First-principles data

compound  symmetry  system  method  remark  result  experiment
Al5O3N3  P31m, trigonal  -  r2SCAN  -  mass per unit volume 2.97 g cm⁻³; cohesive energy 6.06 eV/atom  -
In6Al29P36H3  P3m1, trigonal  (11-20) facet  r2SCAN  -  surface formation energy 0.85 J/m²  -
ZrPb2  I4/mcm, tetragonal  (101) facet  r2SCAN  -  surface formation energy 0.80 J/m²  -
Ba3GaN3  P6_3/m, hexagonal  -  r2SCAN  with most of the surface rearranged  mean surface energy of the equilibrium morphology 0.51 J/m²; largest {hkl} Wulff area fraction 55 %; ECS flatness 1.39; equilibrium crystal shape (ECS) elongation 1; sphericity of the Wulff shape 0.93; formation energy E_f of 5 nm NPs -0.599 eV/atom  -
Tl2Sn2Te3  R-3m, rhombohedral  -  r²SCAN+rVV10  -  calculated band gap 0.08 eV  -
high-pressure clinoenstatite (MgSiO3)  C2/c  (22-1) surface  r2SCAN  -  surface formation energy 1.35 J/m²  -
NaLiAl2Te4  I-4, tetragonal  -  HSE06  -  calculated band gap 3.22 eV  -
NdB6  Pm-3m  -  PBEsol  -  bulk modulus B_0 181 GPa  bulk modulus 205 GPa (200 K, from elastic constants)
BiPtTe  P2_13, cubic  -  r²SCAN+rVV10  -  formation energy per atom -0.37 eV/atom  -
Lu3Cu3Sb4  I-43d  -  r²SCAN+rVV10  -  bulk modulus B_0 90 GPa  -
YTh2C6  C2/c, monoclinic  -  PBEsol  -  elastic shear modulus 51 GPa; Young's modulus 133 GPa  -
GeAs  R3m, rhombohedral  -  HSE06  -  calculated band gap 0.00 eV  GeAs (monoclinic layered, C2/m): band gap 0.8 eV (single crystal, 77 K, scanning tunnelling spectroscopy)
YCu3Al2  Cmmm  -  r2SCAN  -  mass per unit volume 5.89 g cm⁻³; energy relative to competing phases -11 meV/atom; cohesive energy 4.28 eV/atom; DOS at the Fermi level 0.38 per eV per atom  -
Mo2C  Pbcn, orthorhombic  (121) facet  r2SCAN  -  E_vac − E_F 4.65 eV  Mo2C (phase not stated): work function 4.74 eV
Ta3B4As  P-6m2, hexagonal  -  r2SCAN  -  elastic shear modulus 182 GPa; Young's modulus 447 GPa  -
Ag5Bi4S9  I4/mmm  -  r²SCAN+rVV10  -  calculated band gap 0.00 eV  -